Computed values

At the CHGNet 0.3.0 (machine-learned potential) level, In5GaAl2N8 (Cm) (-3.6% biaxial strain in the (001) plane) shows a volume of 13.5 Å³ per atom.
At the DFT (PBE) level, Ga4B3P7 (#8) (-1.5% [001] uniaxial strain) shows a volume of 16.3 Å³ per atom.
According to Stillinger-Weber (force field), Cd3ZnTe2Se2 (#35) has a volume of 29.3 Å³ per atom.
According to r²SCAN+rVV10, the bismuth aluminum oxide BiAlO3 (#99) (P = 2 GPa) has a volume of 11.2 Å³ per atom.
At the DFT (PBE) level, SnGe3Se4 (#65) shows a volume of 23.9 Å³ per atom.
Measurements on PtSi (Pnma) find a volume of 14.95 Å³/atom (diffraction). According to DFT (PBEsol), the platinum silicide PtSi (#221) has a volume of 14.2 Å³ per atom.
In the lab, Si2N2O (Cmc21) at ambient pressure shows a volume of 11.82 Å³/atom (diffraction). At the DFT (PBEsol) level, Si2N2O (Cmc21) (at 4 GPa) shows a volume of 11.6 Å³ per atom.
In experiments on Au (Fm-3m), the volume is 16.88 Å³/atom (293 K, diffraction). According to DFT (LDA), Au (Im-3m) has a volume of 16.6 Å³ per atom.
At the DFT (PBEsol) level, the niobium molybdenum oxide Nb2MoO6 (#136) (-1.5% [001] uniaxial strain) shows a volume of 11.3 Å³ per atom.
In experiments on unstrained Pb2MoO5 (C2/m), the volume is 16.98 Å³/atom (diffraction). According to DFT (r2SCAN), the lead molybdenum oxide Pb2MoO5 (#12) (-2% [010] uniaxial strain) has a volume of 17.3 Å³ per atom.
According to DFT (r2SCAN), PbSi4Ge5 (#119) (+2% (001) biaxial strain) has a volume of 23.6 Å³ per atom.
At the DFT (PBEsol) level, CdZn2S2Se (I-4m2) shows a volume of 22.0 Å³ per atom.
At the DFT (PBEsol) level, the indium gallium sulfide InGaS3 (#161) (-3% (0001) biaxial strain) shows a volume of 19.1 Å³ per atom.
According to SevenNet-l3i5+D3(BJ) (machine-learned potential), HfSi3O8 (#5) has a volume of 17.3 Å³ per atom.
At the DFT (PBE) level, Lu4O3Se3 (#8) shows a volume of 19.9 Å³ per atom.
In the lab, unstrained AlAs (F-43m) shows a volume of 22.67 Å³/atom (diffraction). According to DFT (PBEsol), zincblende AlAs (#216) (-1.5% (001) biaxial strain) has a volume of 22.6 Å³ per atom.